First-principles data

Li2Ga2Se3Te in C2, +2% biaxial strain in the (010) plane, other dimensions held by r²SCAN => calculated direct band gap 2.364 eV
YInCu2Te4 in #10 by PBEsol (remark: without LO-TO splitting) => highest phonon wavenumber at q = 0 (without LO–TO splitting) 181 cm^-1
RuCu2Al2 in #156 by MS2 => DOS within ~0.2 eV of EF 0.452 states/eV per atom
LiTaIrAl in F-43m, +3% biaxial strain in the (001) plane by HSE06 => calculated E_gap 0.85 eV
C15 NbCr2 in #227, biaxially strained by +0.5% in the (001) plane by PBEsol (remark: without LO-TO splitting) => highest phonon wavenumber at q = 0 (without LO–TO splitting) 413 cm^-1
CsKPdCl4 in #47, biaxially strained by -1.5% in the (001) plane by LDA => E(ε) − E(0) 1.581 meV per atom, average in-plane stress (tensile positive) -0.585 GPa
Nb2CuC MAX phase by MS-B86bl => ΔHf -0.24 eV atom⁻¹
Ba2ZrGeO6 in #225 by PBE0-1/3 => calculated direct band gap 7.220 eV
Mo2Ru2CoIrSi6 in #42 by r²SCAN+SOC => V/N 15.1 Å³ per atom
CaHfPt2 in P4/mmm, on the lattice of CaHfNi2 by r²SCAN => average nearest-neighbor distance ⟨dNN⟩ 2.797 Å, ⟨dNN⟩ (Pt site, 5-fold coordination) 2.784 Å
HgZnTe2 in I-42d, at 1.5 GPa by HSE06 => calculated E_gap 1.08 eV
Li2Al2SeS3 in #5 by HISS => effective mass of electrons 0.40 mₑ
Ba2Sc2O5 in #123, at 9 GPa by rigid-ion Morse (force field) => lowest zone-center optical phonon frequency (negative if imaginary) 92.38 cm^-1
In2NP in #156 by r²SCAN => V/N 20.3 Å³ per atom
CrCu3Se4 in #215 by HISS => calculated E_gap 0.00 eV
Co3Si in #194, uniaxial strain ε = -1.2% along [0001] by r²SCAN => DOS within ~0.2 eV of EF 0.910 states/eV per atom, E(ε) − E(0) 2.123 meV per atom, σ_uniaxial (tensile > 0) -5.721 GPa
CaNiSn2Ge in I4mm by PBEsol => elastic tensor component C33 112.7 GPa, elastic tensor component C44 26.36 GPa, ħω_p (directional average) 4.059 eV, intraband plasma energy for polarisation parallel to the basal plane 4.175 eV, ωp ∥ c 3.818 eV, orientation-averaged ρλ product 21.14 10⁻¹⁶ Ω m²
TaWCr2 in Fm-3m by PET-OMAD-S (machine-learned potential) => V/N 13.9 Å³ per atom
V4Ir in #12 by PBEsol => DOS within ~0.2 eV of EF 0.716 states/eV per atom, G_VRH 102.9 GPa, aggregate Young's modulus Y (VRH) 270.7 GPa, Voigt-Reuss-Hill Poisson ratio ν_VRH 0.315, longitudinal sound velocity vl (polycrystalline) 6.154 km/s, isotropic aggregate VS 3.196 km/s
CaMgPd6 in #123 by SCAN (remark: doubtful: it includes the strain energy of another functional's geometry) => ΔHf -0.50 eV atom⁻¹
In4Bi3N in P-43m by PBEsol => DOS within ~0.4 eV of EF 0.496 states/eV per atom, maximum phonon frequency at Γ (simulation cell) 391.2 cm^-1
Ti6O in #162, uniaxial strain ε = -2% along [11-20] by PBEsol => V/N 14.7 Å³ per atom [experimental value: unstrained Ti6O (P-31m): volume 15.43 Å³/atom (diffraction)]
Ba2AlBiO6 in Fm-3m by QSGW => calculated direct band gap 2.408 eV
β-molybdenum diboride in #166, at 5 GPa by PBEsol => DOS within ~0.2 eV of EF 0.303 states/eV per atom
barium zinc oxysulfide in #156 by r²SCAN+D3(BJ)-ATM => calculated E_gap 2.78 eV [experimental value: BaZnOS (orthorhombic): band gap 3.9 eV]
strontium pernitride in #139 by r²SCAN => phonon-limited basal-plane resistivity at 300 K 17.59 micro-ohm cm, e-ph resistivity at 300 K (I ∥ c) 9.188 micro-ohm cm, λe-ph 0.310, electron mean free path at 300 K 9.354 nm
CdZn2Se3 in #156, at 1.5 GPa by HISS (remark: without LO-TO splitting) => highest phonon wavenumber at q = 0 (without LO–TO splitting) 242 cm^-1
Ni2Cl5F3 in Cm by r²SCAN (remark: not the ground state; doubtful) => V/N 22.5 Å³ per atom
pyrite-type silicon(IV) oxide, at 1.5 GPa by r²SCAN (remark: without LO-TO splitting) => highest phonon wavenumber at q = 0 (without LO–TO splitting) 836 cm^-1 [experimental value: SiO2 (rutile (stishovite), P42/mnm) at ambient pressure: highest zone-centre phonon 967 cm⁻¹ (Raman scattering)]
Fr2Ag3Au3S4 in P-1 by PBEsol => V/N 30.2 Å³ per atom
ordered ZnS0.5Te0.5 in #156 by PET-OMat-S (machine-learned potential) => V/N 24.8 Å³ per atom
Cs2Li4Br5Cl in #121, at 0.5 GPa by HSE06 (remark: without LO-TO splitting) => highest phonon wavenumber at q = 0 (without LO–TO splitting) 378 cm^-1